Simulation summary

1. rock-salt TiC: LDA νH 0.217, longitudinal wave speed cL in a polycrystal 10.44 km s⁻¹, transverse acoustic velocity vT in polycrystalline form 6.275 km s⁻¹, Debye temperature derived from elastic moduli 970.8 K; vs experiment: Poisson's ratio = 0.19 (ceramic, 298 K, hot-pressed, pulse echo overlap), longitudinal speed of sound = 10.12 km/s (ceramic, ultrasonic pulse-echo), transverse speed of sound = 6.1 km/s (ceramic, 96% dense, pulse-echo ultrasonic), Debye temperature = 860 K (calorimetric)
2. MnTi₂Ca₂O₈ in C2/m, No. 12: PBEsol νH 0.318, longitudinal wave speed cL in a polycrystal 7.412 km s⁻¹, transverse acoustic velocity vT in polycrystalline form 3.832 km s⁻¹, Debye temperature derived from elastic moduli 561.0 K
3. Cu in Fm-3m: r2SCAN νH 0.343, longitudinal wave speed cL in a polycrystal 5.095 km s⁻¹, transverse acoustic velocity vT in polycrystalline form 2.492 km s⁻¹, Debye temperature derived from elastic moduli 369.8 K; vs experiment: Poisson's ratio = 0.343 (rolled), longitudinal speed of sound = 4800 m/s, or 4.8 km/s (298 K, approximate typical value), transverse speed of sound = 2325 m/s, or 2.325 km/s (293 K), Debye temperature = 315 K (3-layer polytype, calorimetric, Debye curve matched to heat capacity at half of 3R)
4. fcc Ag: r2SCAN νH 0.366, longitudinal wave speed cL in a polycrystal 3.753 km s⁻¹, transverse acoustic velocity vT in polycrystalline form 1.725 km s⁻¹, Debye temperature derived from elastic moduli 223.7 K; vs experiment: Poisson's ratio = 0.37 (fcc, 298 K), longitudinal speed of sound = 3.6 km/s (isotropic), transverse speed of sound = 1.6 km/s (0.99 fine), Debye temperature = 225 K (compiled low-temperature limit)
5. MnCo3 in Pm-3m: PBEsol νH 0.155, longitudinal wave speed cL in a polycrystal 6.592 km s⁻¹, transverse acoustic velocity vT in polycrystalline form 4.211 km s⁻¹, Debye temperature derived from elastic moduli 636.0 K
6. cubic SnP: PBE+D3(BJ) νH 0.265, longitudinal wave speed cL in a polycrystal 4.896 km s⁻¹, transverse acoustic velocity vT in polycrystalline form 2.771 km s⁻¹, Debye temperature derived from elastic moduli 330.3 K
7. CdO in Fm-3m: PBEsol νH 0.350, longitudinal wave speed cL in a polycrystal 5.051 km s⁻¹, transverse acoustic velocity vT in polycrystalline form 2.427 km s⁻¹, Debye temperature derived from elastic moduli 346.4 K; vs experiment: Debye temperature = 255 K (NaCl structure, diffraction, divalent-ion scattering factors, X-ray Debye-Waller factors)
8. Al₄NiCo₃ in Im3̄m, No. 229: PBEsol νH 0.299, longitudinal wave speed cL in a polycrystal 6.943 km s⁻¹, transverse acoustic velocity vT in polycrystalline form 3.717 km s⁻¹, Debye temperature derived from elastic moduli 549.3 K
9. TaBaO₃ in Pm3̄m, No. 221: PBEsol νH 0.287, longitudinal wave speed cL in a polycrystal 6.043 km s⁻¹, transverse acoustic velocity vT in polycrystalline form 3.303 km s⁻¹, Debye temperature derived from elastic moduli 459.3 K
10. Li in Im-3m: r2SCAN νH 0.353; vs experiment: Poisson's ratio = 0.362
11. RhIrO₄ in Cmmm, No. 65: PBE νH 0.324, longitudinal wave speed cL in a polycrystal 6.453 km s⁻¹, transverse acoustic velocity vT in polycrystalline form 3.296 km s⁻¹, Debye temperature derived from elastic moduli 497.1 K
12. fcc Ir in Fm3̄m, No. 225: optB88-vdW νH 0.253, longitudinal wave speed cL in a polycrystal 5.216 km s⁻¹, transverse acoustic velocity vT in polycrystalline form 3.000 km s⁻¹, Debye temperature derived from elastic moduli 405.3 K; vs experiment: Poisson's ratio = 0.262 (fcc, 298 K, annealed), longitudinal speed of sound = 5.416 km/s (cubic, 0 K), transverse speed of sound = 3.14 km/s (cubic, 0 K), Debye temperature = 430 K (fcc, mean value)
13. TiFe in Pm3̄m, No. 221: r2SCAN νH 0.266, longitudinal wave speed cL in a polycrystal 7.247 km s⁻¹, transverse acoustic velocity vT in polycrystalline form 4.090 km s⁻¹, Debye temperature derived from elastic moduli 580.7 K; vs experiment: Debye temperature = 529 K (CsCl type, Mossbauer lattice temperature from 78-295 K slope, bare Fe atom mass assumed, 57Fe Mossbauer recoil-free fraction)
14. α-Ge: GFN1-xTB (tight binding) νH 0.291, longitudinal wave speed cL in a polycrystal 4.810 km s⁻¹, transverse acoustic velocity vT in polycrystalline form 2.611 km s⁻¹, Debye temperature derived from elastic moduli 299.1 K; vs experiment: Poisson's ratio = 0.27 (diamond, 300 K), longitudinal speed of sound = 5.41 km/s, transverse speed of sound = 3.26 km/s, Debye temperature = 360 K (3-layer polytype, calorimetric, fitted where Cm = half of 3R)
15. Zn4TiSiO8 in F-43m: rigid-ion Morse (force field) νH 0.292, longitudinal wave speed cL in a polycrystal 7.218 km s⁻¹, transverse acoustic velocity vT in polycrystalline form 3.911 km s⁻¹, Debye temperature derived from elastic moduli 603.6 K
16. rock-salt LiCl in Fm-3m: LDA νH 0.227, longitudinal wave speed cL in a polycrystal 5.822 km s⁻¹, transverse acoustic velocity vT in polycrystalline form 3.459 km s⁻¹, Debye temperature derived from elastic moduli 458.4 K; vs experiment: Poisson's ratio = 0.245 (298 K), longitudinal speed of sound = 5.273 km/s (rock salt, 295 K, Hill average of measured single-crystal constants, ultrasonic pulse), transverse speed of sound = 3.046 km/s (rock salt, 295 K, Hill average of single-crystal constants, ultrasonic pulse), Debye temperature = 422 K (calorimetric, limit T to 0 K)
17. alpha-Sn in Fd-3m: r2SCAN νH 0.256, longitudinal wave speed cL in a polycrystal 3.724 km s⁻¹, transverse acoustic velocity vT in polycrystalline form 2.131 km s⁻¹, Debye temperature derived from elastic moduli 214.8 K; vs experiment: Debye temperature = 210 K (gray); Sn (I41/amd): Poisson's ratio = 0.34 (polycrystal, rolled), longitudinal speed of sound = 3.32 km/s (298 K), transverse speed of sound = 1.67 km/s (293 K, isotropic solid)
18. MgO in Fm-3m: PBE νH 0.188, longitudinal wave speed cL in a polycrystal 9.456 km s⁻¹, transverse acoustic velocity vT in polycrystalline form 5.859 km s⁻¹, Debye temperature derived from elastic moduli 905.8 K; vs experiment: Poisson's ratio = 0.18 (298 K), longitudinal speed of sound = 9.71 km/s (Voigt-Reuss-Hill average of measured elastic constants), transverse speed of sound = 6.05 km/s (periclase, 298 K, isotropic aggregate (VRH)), Debye temperature = 940 K (from elastic constants, low-temperature limit)
19. rock-salt ZrN in Fm-3m: PBEsol νH 0.250, longitudinal wave speed cL in a polycrystal 8.107 km s⁻¹, transverse acoustic velocity vT in polycrystalline form 4.680 km s⁻¹, Debye temperature derived from elastic moduli 679.6 K; vs experiment: Poisson's ratio = 0.25, Debye temperature = 515 K (B1, calorimetric, computed per mole of metal atoms, not per mole of all atoms, low-temperature specific heat)
20. monoclinic NbLaO₄: SevenNet-0 (machine-learned potential) (remark: doubtful) νH 0.374, longitudinal wave speed cL in a polycrystal 5.061 km s⁻¹, transverse acoustic velocity vT in polycrystalline form 2.270 km s⁻¹, Debye temperature derived from elastic moduli 312.4 K
21. rock-salt HfN in Fm3̄m, No. 225: LDA νH 0.259, longitudinal wave speed cL in a polycrystal 6.172 km s⁻¹, transverse acoustic velocity vT in polycrystalline form 3.518 km s⁻¹, Debye temperature derived from elastic moduli 521.5 K; vs experiment: Poisson's ratio = 0.25 (cubic), Debye temperature = 421 K (B1, calorimetric, computed per mole of metal atoms, not per mole of all atoms, low-temperature specific heat)
22. B1 HfC: LDA νH 0.206, longitudinal wave speed cL in a polycrystal 6.340 km s⁻¹, transverse acoustic velocity vT in polycrystalline form 3.859 km s⁻¹, Debye temperature derived from elastic moduli 554.4 K; vs experiment: Poisson's ratio = 0.18 (298 K), Debye temperature = 549 K (NaCl type, calorimetric)
23. rock-salt TiN in Fm3̄m, No. 225: PBEsol νH 0.241, longitudinal wave speed cL in a polycrystal 10.00 km s⁻¹, transverse acoustic velocity vT in polycrystalline form 5.839 km s⁻¹, Debye temperature derived from elastic moduli 917.2 K; vs experiment: Poisson's ratio = 0.25, longitudinal speed of sound = 9.4 km/s (Brillouin scattering), transverse speed of sound = 5.72 km/s (Brillouin scattering), Debye temperature = 636 K (B1, calorimetric, computed per mole of metal atoms, not per mole of all atoms, low-temperature specific heat)
24. AcLa in P4/mmm, No. 123: r2SCAN (remark: doubtful) νH 0.267, transverse acoustic velocity vT in polycrystalline form 1.317 km s⁻¹, Debye temperature derived from elastic moduli 126.1 K